First-principles data

Formula  Space group  System  experiment  Theory  Remark  Result
rhombohedral scandium sesquioxide (Sc2O3)  No. 167  (01-12) face  -  r2SCAN  -  surface energy per unit area 1.35 J/m^2
trigonal Zn4Ta2O9  No. 165  -  -  r2SCAN+rVV10  -  crystal density 7.83 g/cc; formation energy ΔEcp relative to the most competing phases 24 meV per atom; cohesion energy 5.58 eV per atom
monoclinic lanthanum tungsten nitride (LaWN3)  No. 15  -  LaWN3 (R3c): smallest direct gap 2.2 eV (powder), band gap 1.2 eV (powder)  HSE06  -  calculated direct gap Eg^dir 3.52 eV; calculated band-gap energy (incl. SOC) 3.46 eV; crystal density 7.31 g/cc; formation energy ΔEcp relative to the most competing phases 22 meV per atom
monoclinic ThPaSe4  No. 10  spin-restricted  -  r2SCAN+D4  -  calculated bandgap energy 0.00 eV
Hf4NiAg2Te  Cmcm  -  -  r2SCAN  -  enthalpy of formation -0.24 eV per atom
Cs2Tl2Pb  C2/c  interstitial H  -  r2SCAN  -  binding energy of an extra hydrogen atom to the host lattice -0.13 eV; relaxation volume of one H interstitial 4.5 Å^3; total magnetic moment of the cell with one extra H atom relative to the pristine cell 0.00 Bohr magnetons
triclinic Sr5Ca3Nb8Si4O28  No. 1  -  -  r2SCAN  -  crystal density 4.86 g/cc; formation energy ΔEcp relative to the most competing phases 43 meV per atom
CaSiN2  I-42d  B on Si's site  -  r2SCAN, against HSE06's band edges  -  donor ionization energy ΔED from the conduction band edge 4.02 eV; B acceptor transition level relative to the VBM 1.62 eV; min(ET − EV, EC − ET) for the deepest defect level 1.62 eV
tetragonal Tl4SeCl2  No. 122  S-for-Cl substitution (S_Cl)  -  a hydrogen-like model (on r2SCAN+rVV10's band mass)  a hydrogen-like estimate  min(ET − EV, EC − ET) for the deepest defect level 0.01 eV; dopant acceptor ionization energy EA − EV 0.01 eV
La8Ni3CoO16  C2/m  -  -  r2SCAN+U  -  enthalpy of formation -3.04 eV per atom
orthorhombic K2PdAu2  No. 64  (010) face  -  r2SCAN+rVV10  -  surface energy per unit area 0.41 J/m^2
orthorhombic Ba4Al6O12(O2)  No. 42  -  -  r2SCAN  -  volume 17.4 Å3/atom
orthorhombic Be2BPN4  No. 20  -  -  DD-r2SCANH  -  calculated bandgap energy 7.06 eV
orthorhombic calcium monoaluminate (CaAl2O4)  No. 59  -  -  r2SCAN  -  calculated bandgap energy 5.30 eV
monoclinic vanadium(II) sulfide (VS)  No. 10  -  -  r2SCAN  the magnetic order is undecided  magnetic moment 0.00 μ_B/atom
monoclinic RbSr2Mo2O8(OH)·H2O  No. 8  -  -  r2SCAN  -  crystal density 3.55 g/cc; formation energy ΔEcp relative to the most competing phases 43 meV per atom; cohesion energy 5.07 eV per atom